TaNb₂Mo₅ in I4/mmm, No. 139, -1% isotropic strain within the (001) plane
functional: DFT-r2SCAN
density of electronic states g(E) within roughly 0.2 eV on either side of the Fermi level: 0.513 states/eV per atom
E_strained − E_unstrained: 4.718 meV/atom
mean in-plane stress (negative in compression): -4.707 GPa

TiPt₂SSe₅ in P3m1, No. 156
functional: r2SCAN+rVV10
density of electronic states g(E) within roughly 0.2 eV on either side of the Fermi level: 0.131 states/eV per atom

hexagonal molybdenum phosphide, sheared by +3.6% between the [11-20] and [0001] axes
functional: rSCAN
density of electronic states g(E) within roughly 0.2 eV on either side of the Fermi level: 0.382 states/eV per atom
mean carrier speed at the Fermi energy: 6.299 10⁵ m/s

Ta₂V₃CN₄ in P3m1, No. 156
functional: DFT-r2SCAN
density of electronic states g(E) within roughly 0.2 eV on either side of the Fermi level: 0.390 states/eV per atom

Ca₄AuGa in P4/mmm, No. 123
functional: DFT-HSE06
density of electronic states g(E) within roughly 0.2 eV on either side of the Fermi level: 0.574 states/eV per atom

YNi₃Cu₂ in P6/mmm, No. 191, +1.5% (0001) biaxial strain, out-of-plane dimension fixed
functional: DFT-HSE06
density of electronic states g(E) within roughly 0.2 eV on either side of the Fermi level: 0.412 states/eV per atom
E_strained − E_unstrained: 5.741 meV/atom
mean in-plane stress (negative in compression): 4.260 GPa

Ni3Sn in P63/mmc
functional: r2SCAN+SOC
density of electronic states g(E) within roughly 0.2 eV on either side of the Fermi level: 0.577 states/eV per atom

NiAgGaAl in F-43m
functional: GAM
density of electronic states g(E) within roughly 0.2 eV on either side of the Fermi level: 0.249 states/eV per atom
mean carrier speed at the Fermi energy: 10.29 10⁵ m/s
arithmetic mean of the Voigt and Reuss shear moduli: 42.95 GPa
aggregate Young's modulus Y (VRH): 114.7 GPa
second-order elastic constant C11: 135.6 GPa
second-order elastic constant C12: 105.6 GPa

MoAl₅ in Amm2, No. 38
functional: HSE03
density of electronic states g(E) within roughly 0.2 eV on either side of the Fermi level: 0.389 states/eV per atom

Zr₃TaC₂N₂ in R-3m, No. 166, +3% (0001) biaxial strain, out-of-plane dimension fixed
functional: DFT-r2SCAN
density of electronic states g(E) within roughly 0.2 eV on either side of the Fermi level: 0.310 states/eV per atom
E_strained − E_unstrained: 40.61 meV/atom
mean in-plane stress (negative in compression): 16.89 GPa

MoTiSiGe₃ in C2, No. 5, -2.25% isotropic strain within the (010) plane
functional: DFT-PBEsol
density of electronic states g(E) within roughly 0.2 eV on either side of the Fermi level: 0.405 states/eV per atom
E_strained − E_unstrained: 17.76 meV/atom
mean in-plane stress (negative in compression): -9.059 GPa

CaLaGa₄ in Imm2, No. 44
functional: PBEsol+SOC
density of electronic states g(E) within roughly 0.2 eV on either side of the Fermi level: 0.509 states/eV per atom

HfTiIr₄Zn₂ in P4/mmm, No. 123
functional: MS-B86bl
density of electronic states g(E) within roughly 0.2 eV on either side of the Fermi level: 0.112 states/eV per atom

α-titanium in P6₃/mmc, No. 194, +1.5% (10-10) biaxial strain, out-of-plane dimension fixed
functional: DFT-PBEsol
density of electronic states g(E) within roughly 0.2 eV on either side of the Fermi level: 1.168 states/eV per atom
mean carrier speed at the Fermi energy: 2.643 10⁵ m/s
Drude plasma energy ħω_p averaged over directions: 3.821 eV
mean ρ_0 × λ over crystal directions: 11.65 10⁻¹⁶ Ω m²
E_strained − E_unstrained: 6.230 meV/atom
mean in-plane stress (negative in compression): 3.815 GPa
measured: unstrained Ti (P63/mmc): plasma energy = 2.52 eV (Drude fit by eye to infrared optical constants)

MoGaSb in I4mm, No. 107
functional: r2SCAN+D3(BJ)+SOC
density of electronic states g(E) within roughly 0.2 eV on either side of the Fermi level: 0.121 states/eV per atom

FePt₂Cd in P4/mmm, No. 123
functional: SOGGA
density of electronic states g(E) within roughly 0.2 eV on either side of the Fermi level: 0.584 states/eV per atom
mean carrier speed at the Fermi energy: 5.111 10⁵ m/s
DOS spin polarization near E_F: -46.68 %
largest single-site spin moment (m_max): 2.972 μ_B

MnPd₂Pb in Fm-3m, No. 225
functional: AM05
density of electronic states g(E) within roughly 0.2 eV on either side of the Fermi level: 0.481 states/eV per atom
mean carrier speed at the Fermi energy: 6.227 10⁵ m/s
DOS spin polarization near E_F: -13.03 %
largest single-site spin moment (m_max): 3.872 μ_B

InAlO₃ in Pm-3m, No. 221
functional: TASK
density of electronic states g(E) within roughly 0.2 eV on either side of the Fermi level: 0.149 states/eV per atom

InTiPt₆ in P4/mmm, No. 123
functional: DFT-r2SCAN
density of electronic states g(E) within roughly 0.2 eV on either side of the Fermi level: 0.508 states/eV per atom

MgHg₂S₃ in Immm, No. 71
functional: DFT-PBEsol
density of electronic states g(E) within roughly 0.2 eV on either side of the Fermi level: 0.276 states/eV per atom
arithmetic mean of the Voigt and Reuss shear moduli: 22.44 GPa
aggregate Young's modulus Y (VRH): 61.51 GPa
Poisson's ratio (Hill): 0.370
polycrystalline longitudinal elastic wave velocity v_l: 3.842 km/s
transverse elastic wave velocity in the polycrystal: 1.744 km/s

Cr₂AlB in P6₃/mmc, No. 194, ε_[11-20] = +0.8%, uniaxial
functional: r2SCAN+rVV10
density of electronic states g(E) within roughly 0.2 eV on either side of the Fermi level: 0.782 states/eV per atom
E_strained − E_unstrained: 0.490 meV/atom
applied uniaxial stress (σ > 0 for tension): 2.016 GPa

ε-Cu3Sn in Pmmn, +1.6% biaxial strain in the (001) plane, other dimensions held
functional: LDA (VWN)
density of electronic states g(E) within roughly 0.2 eV on either side of the Fermi level: 0.270 states/eV per atom

La₂MnCoSi₆ in Amm2, No. 38
functional: DFT-HSE06
density of electronic states g(E) within roughly 0.2 eV on either side of the Fermi level: 0.256 states/eV per atom

Sc₄SiGeS₂ in I-4m2, No. 119
functional: SCAN+rVV10
density of electronic states g(E) within roughly 0.2 eV on either side of the Fermi level: 0.175 states/eV per atom

HfZrSe3Te in P3m1, -0.75% uniaxial strain along [1-100]
functional: HSE06+D3(BJ)
density of electronic states g(E) within roughly 0.2 eV on either side of the Fermi level: 0.128 states/eV per atom
E_strained − E_unstrained: 0.466 meV/atom
applied uniaxial stress (σ > 0 for tension): -0.827 GPa

Au2In2Sb in P-3m1
functional: DFT-PBEsol
remark: doubtful
density of electronic states g(E) within roughly 0.2 eV on either side of the Fermi level: 0.387 states/eV per atom

Fe₆ZnGe in P4/mmm, No. 123
functional: r2SCAN+rVV10
density of electronic states g(E) within roughly 0.2 eV on either side of the Fermi level: 0.377 states/eV per atom
DOS spin polarization near E_F: -46.39 %
largest single-site spin moment (m_max): 2.677 μ_B

VFeSb in P6₃/mmc, No. 194, ε_[1-100] = -1.5%, uniaxial
functional: DFT-PBEsol
density of electronic states g(E) within roughly 0.2 eV on either side of the Fermi level: 1.386 states/eV per atom
E_strained − E_unstrained: 1.737 meV/atom
applied uniaxial stress (σ > 0 for tension): -2.570 GPa

Ba2Pd3Ga in Pmm2, on the lattice of Ba2Au3Ga
functional: r2SCAN+SOC
density of electronic states g(E) within roughly 0.2 eV on either side of the Fermi level: 0.438 states/eV per atom

Ir₂PtCuAl₄ in C222, No. 21
functional: HSE12s
density of electronic states g(E) within roughly 0.2 eV on either side of the Fermi level: 0.242 states/eV per atom

TaNiCu in P-6m2, No. 187
functional: r2SCAN+rVV10
density of electronic states g(E) within roughly 0.2 eV on either side of the Fermi level: 0.650 states/eV per atom
mean carrier speed at the Fermi energy: 4.624 10⁵ m/s
Drude plasma energy ħω_p averaged over directions: 5.794 eV
in-plane Drude plasma frequency: 5.266 eV
bare c-axis plasma frequency ω_p,c: 6.726 eV
mean ρ_0 × λ over crystal directions: 7.832 10⁻¹⁶ Ω m²

PbSn in R-3m, No. 166
functional: PBEsol+SOC
density of electronic states g(E) within roughly 0.2 eV on either side of the Fermi level: 0.155 states/eV per atom